{"compound": "monoclinic RuNi3N", "space_group": "C2/m, #12", "method": "DFT-PBE", "formation enthalpy [eV/atom]": 0.17}
{"compound": "trigonal IrSe2", "space_group": "P-3m1, #164", "measured": "IrSe2 (Pnma): volume = 19.35 Å³/atom (diffraction)", "method": "DFT (LDA)", "mean atomic volume [Å³ per atom]": 18.9}
{"compound": "TiTaN2", "space_group": "R-3m", "method": "PET-OMAD-S (machine-learned potential)", "mean atomic volume [Å³ per atom]": 9.9}
{"compound": "orthorhombic SrFe2ZrO6", "space_group": "Imm2, #44", "system": "+1% biaxial strain in the (001) plane", "method": "DFT-PBE", "electronic density of states near the Fermi level (within about 0.2 eV) [states/eV per atom]": 0.613, "near-E_F spin polarization [%]": -52.99, "largest single-site spin moment (m_max) [μ_B]": 2.883}